HSE03+SOC predicts that HfCu (space group Pmma) (on the lattice of HfPd) has a calculated band gap of 0.00 eV.
WC gives BeCd3S2Se2 (space group R3m) a calculated band gap of 0.73 eV.
PBE0-1/3 predicts that O6SSb2 (space group C2/c) (-1.5% isotropic strain within the (010) plane) has a calculated band gap of 5.66 eV.
DFT-r2SCAN predicts that CoIrNb2 (space group P4/mmm) has a calculated band gap of 0.00 eV.
HSE12s+SOC gives AsN2SiTi4 (space group P-6m2) (lattice parameters set to Ti4AuSiN2 values) a calculated band gap of 0.00 eV.
GLLB-SC predicts that GaInP2 (space group P-4m2) (periodic 3/3 multilayer) has a calculated band gap of 1.85 eV. When GaInP2 (phase not stated) is measured, the band gap is 1.83 eV (p-type).
WC gives AsGaInP (space group P3m1) (-1.6% isotropic strain within the (10-10) plane) (remark: doubtful: the gap is so narrow that the bands may be crossed or inverted) a calculated band gap of 0.03 eV.
WC predicts that AlF6Sc (space group R-3) has a calculated band gap of 6.63 eV.
DFT-HSE06 predicts that GeO2SiSr6 (space group Imm2) (under an applied pressure of 2 GPa) has a calculated band gap of 0.53 eV.
GW (G0W0@r2SCAN) predicts that LiGaO2 (space group I41/amd) has a calculated band gap of 5.82 eV. As measured, LiGaO2 (orthorhombic, Pna21) has a band gap of 5.6 eV.
HISS+SOC predicts that BiSbTe3 (space group P2/m) (at 0.5 GPa) (remark: doubtful: the k-points may have missed a band edge, or a crossing of bands) has a calculated band gap of 0.29 eV.
TASK predicts that TeS2 (tellurium disulfide) (space group C2) (shear strain of +6.75% between the [001] and [010] directions) has a calculated band gap of 2.00 eV.
DFT-HSE06 gives GeS2 (germanium disulphide) (space group Fdd2) a calculated band gap of 3.65 eV. When GeS2 (phase not stated) is measured, the band gap is 3.4 eV.
DFT-HSE06 gives GeSi3 (space group Cmme) a calculated band gap of 0.67 eV.
DFT-HSE06 gives Ge3S4Te2 (space group P-3m1) a calculated band gap of 0.00 eV.
PBE0 gives rock-salt calcium monotelluride (space group Fm-3m) (+4.5% biaxial strain parallel to (110), zero out-of-plane strain) a calculated band gap of 3.13 eV. In experiments on unstrained CaTe (Fm-3m), the optical gap is 4.1 eV.
GW (G0W0@r2SCAN) predicts that β-trigermanium tetranitride (-3% isotropic strain within the (10-10) plane) has a calculated band gap of 4.28 eV.
DFT-HSE06 gives VP2 (vanadium diphosphide) (space group C2/m) (lattice parameters set to WP2 values) a calculated band gap of 0.00 eV.
HSEsol gives BHf5N4 (space group I4/m) (under an applied pressure of 3 GPa) a calculated band gap of 0.00 eV.
DFT-HSE06 gives AlNi4Zn3 (space group I4/mmm) (under an applied pressure of 7.5 GPa) a calculated band gap of 0.00 eV.
HSE06+D3 predicts that Sr2CdI6 (space group P-31m) (at 1.5 GPa) has a calculated band gap of 3.23 eV.
DFT-r2SCAN predicts that PdPtSi2TiZr (space group I2_12_12_1) has a calculated band gap of 1.08 eV.
GW (G0W0@r2SCAN) predicts that Ga2S3 (digallium trisulfide) (space group Imm2) (+1% isotropic strain within the (001) plane) has a calculated band gap of 3.05 eV. Experimentally, unstrained Ga2S3 (Cc) has a band gap of 3.2 eV.
DFT-r2SCAN gives AgNiV6 (space group Pm-3) a calculated band gap of 0.00 eV.
DFT-HSE06 gives 4H-SiC (space group P63mc) (+1% biaxial strain in the (10-10) plane, other dimensions held) a calculated band gap of 3.05 eV. As measured, unstrained SiC (4H, P63mc) has a band gap of 3.2 eV (298 K).
M05 predicts that CuV2O6 (space group P-1) has a calculated band gap of 3.90 eV.
DFT-HSE06 predicts that AlMoN2Ti2 (space group Imm2) has a calculated band gap of 0.00 eV.
DFT-HSE06 gives Co4IrTa (space group F-43m) a calculated band gap of 0.00 eV.
WC gives TaCuAl (space group P4/nmm) a calculated band gap of 0.00 eV.
PBE0-1/3 predicts that Cd3STe2 (space group P6_3mc) has a calculated band gap of 2.19 eV.
DFT-HSE06 gives MgSc2In3 (space group P2/m) a calculated band gap of 0.00 eV.
r2SCAN+rVV10 predicts that FeNiPt2 (space group P4/mmm) (uniaxial ε_[001] = -2.25%, ε⊥ = 0) has a calculated band gap of 0.00 eV.